Simulation summary

When TiV4MnRu2 (P4/mmm) is calculated with r²SCAN, the average volume per atom is 13.5 Å^3/atom.

When Mo3Ge (Pm-3n) is measured, the density is 9.7 g/cm³ (cubic). We ran r²SCAN on A15 Mo3Ge and found that its ρ is 9.96 g/cm3, its energy relative to competing phases is -86 meV per atom, its energy of cohesion is 5.34 eV per atom and its DOS at the Fermi level is 0.46 per eV per atom.

When MgSi2O5 (Pbcn) is calculated with r²SCAN, the E_f is -2.93 eV per atom.

We ran r²SCAN on Y3BO6(011) (Pnma) and found that its surface energy is 1.31 J m-2.

We ran r²SCAN on La4Gd12Al16O47 (Pm) and found that its highest magnetic moment on any atom is 6.88 μB, its saturation magnetic polarisation Js is 0.00 T and its energy change from FM to the most stable non-FM ordering is -2 meV per magnetic atom.

When GaTaO4 (C2/m) is calculated with r²SCAN, the magnetization M is 0.00 μB/atom.

We ran r²SCAN on Ti2Re (I4/mmm) and found that its average volume per atom is 16.0 Å^3/atom.

We ran r2SCAN+rVV10 on W2Re3O2N8H5 (Cm) and found that its E_f is -0.65 eV per atom.

When HfNi12Zn3(211) (Im-3m) is calculated with r²SCAN, the surface energy is 2.24 J m-2.

When Mg4Ni4RuRh3In4 (P-43m) is calculated with r²SCAN, the ρ is 8.31 g/cm3, the energy relative to competing phases is 30 meV per atom, the energy of cohesion is 3.92 eV per atom and the DOS at the Fermi level is 0.36 per eV per atom.

We ran r2SCAN+rVV10 on the (110) surface of In2IrO6 (P42/mnm) and found that its CBM depth below vacuum (semi-local functional) is 6.56 eV and its E_vac − E_VBM (semilocal DFT) is 6.66 eV.

When Cd6Te5S (P31m) is calculated with r2SCAN+rVV10, the average volume per atom is 32.8 Å^3/atom.

When SnMoO4F2 (P-1) (spin-paired calculation) is calculated with r2SCAN+rVV10, the ρ is 5.03 g/cm3 and the energy of cohesion is 5.03 eV per atom.

When Mg3Ga2SnO8(001) (P2/m) is calculated with r²SCAN, the surface energy is 0.43 J m-2.

We ran r²SCAN on SrCa2Ru2Al2B (P4/mmm) and found that its ρ is 3.78 g/cm3, its energy of cohesion is 4.40 eV per atom and its DOS at the Fermi level is 0.618 per eV per atom.

When LiZr3Pd2N (Fd-3m) is calculated with PBEsol, with faces that a learned potential relaxed and DFT didn't, the formation energy of a 5 nm nanoparticle from MLIP-relaxed slabs (no DFT relaxation) is -0.734 eV per atom.

We ran r²SCAN on Sr11GdBi11Cu12MgS36 (Pm) and found that its E_f is -1.09 eV per atom.

We ran r2SCAN+rVV10 on In2BiP (I-42d) and found that its elongation of the equilibrium morphology is 1, its flatness of the Wulff polyhedron is 1, its surface area fraction of the dominant form on the equilibrium crystal shape is 61 %, its surface energy weighted by Wulff facet area fractions is 0.58 J m-2, its formation energy of a 5-nanometer particle is -0.011 eV per atom and its Wulff crystal sphericity is 0.92.

When LaP3N6(111) (Pa-3) is calculated with r²SCAN, the surface energy is 1.58 J m-2.

When MoReSi4 (P4/mmm) is calculated with r²SCAN, the E_f is -0.33 eV per atom.

We ran r²SCAN on Y2Sc2Zr3Ta4C8 (C2/m) and found that its E_f is -0.70 eV per atom.

When Ca3Mg5F16 (P2/c) is calculated with HSE06, the calculated energy band gap is 8.90 eV.

We ran r²SCAN on Dy2Ru2BeSi3 (Amm2) and found that its E_f is -0.83 eV per atom.

We ran r²SCAN on Zr9Pb2Sn2C6 (C2/m) and found that its average volume per atom is 17.2 Å^3/atom.

When Gd3Al4SiO11N (F222) (site: Gd5) is calculated with PBEsol ΔSCF, scaled to measurement, the lowest Ce³⁺ 4f–5d absorption energy is 2.28 eV and the Eem(Ce³⁺, 5d → 4f) is 1.93 eV.

We ran r2SCAN+rVV10 on CaZrSb (P4/nmm) and found that its magnetization M is 0.00 μB/atom.

When Ir2Cu2Au2Be2Al (I4/mmm) is calculated with r²SCAN, the ρ is 13.65 g/cm3, the energy of cohesion is 4.88 eV per atom and the DOS at the Fermi level is 0.20 per eV per atom.

We ran r2SCAN+rVV10 on the (010) face of omeiite (OsAs2) (Pnnm) and found that its surface energy is 1.93 J m-2.

We ran r2SCAN+rVV10 on the (20-23) surface of Cs2Ba (P63/mmc) and found that its work function is 2.13 eV.

When La3TaN4 (C2/m) is calculated with r²SCAN, the magnetization M is 0.00 μB/atom.

We ran r2SCAN+rVV10, without spin-orbit coupling, averaged at 300 K, over all directions on Ac3AuSiSe7 (P63) and found that its ⟨mh*⟩ is 1.68 m_e.

We ran r2SCAN+rVV10 on Zn2SF2 (P42/nmc) and found that its E_f is -1.89 eV per atom.